Computed values

Formula; Space group; Case; experiment; Method; Remark; Result
BaSrCu2Ga2; P-3m1, #164; -; -; DFT-HSE06; -; softest optical mode frequency at q = 0 (negative if unstable) 54.70 cm-1
NbPt2; Immm, #71; -; volume = 15.60 Å³/atom (diffraction); DFT-r2SCAN; -; volume 15.8 Å^3/atom
FrScSe2; R-3m, #166; same cell size and shape as FrLuSe2; -; r2SCAN+D3(BJ)-ATM; without LO-TO splitting; highest-frequency Γ mode without LO–TO splitting 251 cm-1
Pb7Sn3; C2/m, #12; +2% equibiaxial strain in (001), other strain components zero; -; DFT-PBEsol; without LO-TO splitting; highest-frequency Γ mode without LO–TO splitting 77 cm-1
CsMgZn3As3; Pmm2, #25; same cell size and shape as CsCdZn3As3; -; DFT-PBEsol; -; softest optical mode frequency at q = 0 (negative if unstable) -49.92 cm-1
Ca3ZnN2O; P4/mmm, #123; -; -; DFT-PBEsol; -; "reciprocal of the direction-averaged inverse hole effective mass 0.651 m0; VRH shear modulus G 55.42 GPa; Young's modulus E in the Hill approximation 139.2 GPa; elastic stiffness constant C11 173.3 GPa; elastic stiffness constant C12 41.28 GPa"
ferroelectric orthorhombic HfO2; -; -0.5% strain applied along the [100] axis; -; optPBE-vdW; -; "elastic strain energy 0.300 meV atom⁻¹; uniaxial normal stress (compression negative) -1.521 GPa"
ScLaPt2Al2; P-3m1; -; -; mBEEF; -; formation energy per atom -1.19 eV per atom
CuNiZn2; P4/mmm; -; -; DFT-HSE06; -; volume 12.4 Å^3/atom
ZrSnSe2Te2; P3m1, #156; -; -; r2SCAN+rVV10; -; DOS within ~0.2 eV of E_F 0.147 states/eV per atom
Hf2ZrRuN4; P-6m2, #187; -; -; TM; -; volume 11.3 Å^3/atom
Pb2STe; I-42d, #122; -; -; DFT (LDA); -; volume 39.5 Å^3/atom
CdTa3B8; P6/mmm, #191; -; -; DFT-PBEsol; without LO-TO splitting; highest-frequency Γ mode without LO–TO splitting 835 cm-1
LiYPtSn; F-43m, #216; -; -; DFT (LDA); doubtful; electron effective mass 1.22 m0
NbNiSi; I4/mmm, #139; -; -; DFT-r2SCAN; -; out-of-plane (c-axis) ρλ product 10.41 10⁻¹⁶ Ω m²
CaMgAu2In2; P-3m1; on the lattice of SrMgAu2In2; -; DFT-HSE06; -; softest optical mode frequency at q = 0 (negative if unstable) 33.92 cm-1